lithium indium sulfide (Pm, no. 6) was studied in an optimally tuned hybrid (PBE-based), where its optimally tuned short-range exact-exchange fraction equals 38.6 % and its WF spread Ω for the orbital used to tune the hybrid equals 1.89 Å².

Within DFT-r2SCAN, gamma-TiCu (P4/nmm) is found to have a calculated density of 6.56 g/cm^3, a formation energy ΔEcp relative to the most competing phases of -10 meV per atom, a cohesive energy of the solid of 4.43 eV atom⁻¹ and a DOS at the Fermi level of 0.58 per eV per atom. When TiCu (amorphous) is measured, the density is 6.25 g/cm³.

Within DFT-r2SCAN, CrMn (P4/nmm, no. 129) is found to have a largest atomic magnetic moment of 3.72 μB, a magnetisation μ0M of 0.00 T and a magnitude of the spin polarization at the Fermi level of 0.0 %.

potassium bisulfide (P2_1/m, no. 11) was studied in G₀W₀@r²SCAN, where its minimum direct gap from r²SCAN-based G₀W₀ equals 5.96 eV and its difference between the direct and fundamental band gaps (G0W0 from r2SCAN) equals 0.00 eV.

K3TeF (Pm-3m, no. 221) was studied in DD-r²SCANH with spin-orbit coupling, where its smallest vertical gap relative to the band gap Eg, both from DD-r2SCANH equals 0.00 eV.

Within r²SCAN+rVV10, TlLuMg3S5 (R3m, no. 160) is found to have a volume of 23.4 A^3/atom.

Within DFT-r2SCAN, NiHg2 (P4/mmm) is found to have a B0 of 90 GPa.

Li2LaLuSn2 (P-3m1, no. 164) was studied in DFT-r2SCAN, where its net spin moment equals 0.00 Bohr magnetons per atom.

Within DFT-HSE06, orthorhombic distrontium silicide is found to have a theoretical Eg (direct) of 0.81 eV.

PdF3 (P42nm) was studied in DFT-r2SCAN, where its largest atomic magnetic moment equals 1.28 μB, its magnetisation μ0M equals 0.00 T and its magnetic energy difference ΔE = E_other − EFM (lowest-energy other order) equals -28 meV per magnetic atom. Measurements on PdF3 (phase not stated) find a saturation moment per atom of 0.225 μB (4.2 K). Measurements on PdF3 (R-3) find an ordered moment of 1.75 μB (powder, for Pd, neutron diffraction).

Ra2BaPoO6 (R-3, no. 148) was studied in DFT-HSE06, where its theoretical Eg (direct) equals 3.71 eV and its calculated density equals 8.02 g/cm^3.

Within DFT-PBE, silver vanadium oxide (C2/m, no. 12) is found to have an E_form of -1.93 eV atom⁻¹.